First-principles data

[DFT (LDA)] potassium indium telluride KInTe2 [I4/mcm]: cell volume per atom = 31.4 Å3/atom; vs observed: volume 33.78 Å³/atom (296 K, diffraction)
[DFT-PBEsol] C1b MnNiSb, (110) surface, 10.3 Å thick film: E_vac − E_F = 4.52 eV
[PET-MAD-S 1.6 (machine-learned potential)] Al4P3As [R3m]: Hill-averaged shear modulus G_H = 45.39 GPa, aggregate Young's modulus Y (VRH) = 113.7 GPa, c11 = 146.3 GPa, c12 = 46.70 GPa, c13 = 36.71 GPa, c33 = 156.7 GPa
[SevenNet-0+D3(BJ) (machine-learned potential)] Ca4AsSbO [I4mm]: Hill-averaged shear modulus G_H = 23.21 GPa, aggregate Young's modulus Y (VRH) = 60.61 GPa, c11 = 98.30 GPa, c12 = 36.52 GPa, c13 = 34.09 GPa, c33 = 69.18 GPa
[DFT-PBE] magnesium cadmium selenide MgCd4Se5 [Cm], neutral Se vacancy (site 3 of 5), 30-atom simulation cell: calculated widest band gap in the vicinity of the Fermi level = 1.029 eV, calculated ε(lowest unoccupied) − ε(highest occupied) = 1.029 eV
[PBE+D3(BJ)] lead tin bromide PbSnBr6 [R3]: lattice parameter a = 7.204 Å, lattice parameter c = 18.17 Å, mass density = 4.912 g/cm³, average nearest-neighbor distance = 2.694 Å, mean spacing of neighbouring layers = 6.056 Å
[DFT-PBEsol] TiNb2CN2 [Imm2]: density of states within about 0.4 eV of the Fermi energy = 0.367 states/eV per atom
[PBE+U] barium copper oxide BaCu2O2 [I4_1/amd]: conduction-band effective mass = 0.37 mₑ
[DFT-PBEsol] Sn2SiGe3 [Imm2], (100) surface, 6.3 Å film, hydrogen-capped: IP = 4.51 eV
[DFT (LDA)] Ni-Al compound NiAl2 [P-3m1]: density of states within about 0.4 eV of the Fermi energy = 0.414 states/eV per atom
[DFT-HSE06] gamma-HMnO2, Zn substituting for Mn, 25% Zn doping (remark: not the ground state): calculated ε(lowest unoccupied) − ε(highest occupied) = 0.323 eV, total magnetization of the cell = 11 Bohr magnetons, largest atomic spin magnetic moment = 3.878 Bohr magnetons
[DFT-PBEsol] Ti5Ge3 [P63/mcm], neutral H interstitial, 32-atom cell, Ti-rich: defect formation enthalpy ΔH_f = -0.68 eV
[DFT-PBEsol] L10 NiFe [P4/mmm], (110) surface, 8.7 Å thick film: E_vac − E_F = 4.73 eV
[RPBE+D3] BeK4PAs [R3m], (11-20) surface, 11.3 Å thick film: calculated E_gap = 0.56 eV
[DFT-PBEsol] yttrium niobium oxide YNbO4 [P2/c], W substituting for Nb, 1 out of 4: calculated widest band gap in the vicinity of the Fermi level = 3.050 eV, calculated ε(lowest unoccupied) − ε(highest occupied) = 0.061 eV; vs observed: undoped YNbO4 (monoclinic fergusonite, C2/c): band gap 4.56 eV (powder, 300 K, diffuse reflectance)
[DFT-PBE] SnSi2Ge3 [P3m1] (remark: doubtful): density of states within about 0.2 eV of the Fermi energy = 0.045 states/eV per atom
[DFT-r2SCAN] indium gallium antimonide InGaSb2 [Cm], (010) surface, 11.4 Å thick film: E_vac − E_F = 4.47 eV
[DFT-r2SCAN] W-Mo compound W4Mo [Fmmm], (010) surface, 8.9 Å thick film (remark: doubtful: it includes the strain energy of another functional's geometry): surface energy = 3.48 J m-2
[DFT-PBE] zinc-blende ZnTe, (110) surface, 6.6 Å thick film: calculated E_g^dir = 1.771 eV; vs observed: bulk ZnTe (F-43m): band gap 2.3 eV (300 K)
[DFT-r2SCAN] niobium silicide NbSi2 [P3_212], neutral Si-on-Nb antisite defect, Nb-rich case, periodic cell with 27 atoms: defect formation enthalpy ΔH_f = 5.60 eV
[DFT (LDA)] cesium potassium oxide CsKO [F-43m], (110) surface, 11.7 Å thick film: IP = 2.53 eV
[DFT-PBEsol] antifluorite Li2Te, (111) surface, 11.2 Å thick film: average nearest-neighbor distance = 2.751 Å, film thickness (nucleus to nucleus) = 8.849 Å, closest atom–atom distance = 2.713 Å
[optB88-vdW] niobium hafnium oxide Nb3HfO8 [Immm], N substituting for O (site 3 of 5), 1 out of 16: density of states within about 0.4 eV of the Fermi energy = 0.226 states/eV per atom
[WC] magnesium silicide MgSi2 [R-3m]: cell volume per atom = 19.1 Å3/atom
[SevenNet-0+D3(BJ) (machine-learned potential)] L-SbOF, neutral F vacancy, 24-atom supercell, elemental reference states: defect formation enthalpy ΔH_f = 3.91 eV
[DFT-HSE06] cesium silver bismuth fluoride Cs2AgBiF6 [Fm-3m], neutral Cs vacancy, 30-atom simulation cell (remark: doubtful: the k-mesh, or the interpolation on it, may be too coarse): calculated widest band gap in the vicinity of the Fermi level = 4.084 eV
[DFT (LDA)] wolframite-type TaScO4 [P2/c]: cell volume per atom = 11.2 Å3/atom
[HSE06@PBE] NbOI2 [C2], sheet, 2 ML: calculated E_gap = 1.61 eV; vs observed: NbOI2 (C2): optical gap 1.74 eV (nanostructure, 100 nm, optical absorption)
[DFT-r2SCAN] tantalum titanium selenide TaTi2Se6, sheet: E_vac − E_F = 5.15 eV
[DFT-PBE] Fe2SeTe [P-6m2], (11-20) surface, 6.0 Å thick film: average nearest-neighbor distance = 2.352 Å, film thickness (nucleus to nucleus) = 6.165 Å, closest atom–atom distance = 2.214 Å
[DFT-r2SCAN] B2 AlRu [Pm-3m], (110) surface, 10.5 Å thick film: E_vac − E_F = 4.77 eV
[HSE06@PBE] Al2Ga2P3As [Cm], (010) surface, 3.9 Å thick film: calculated E_g^dir = 2.884 eV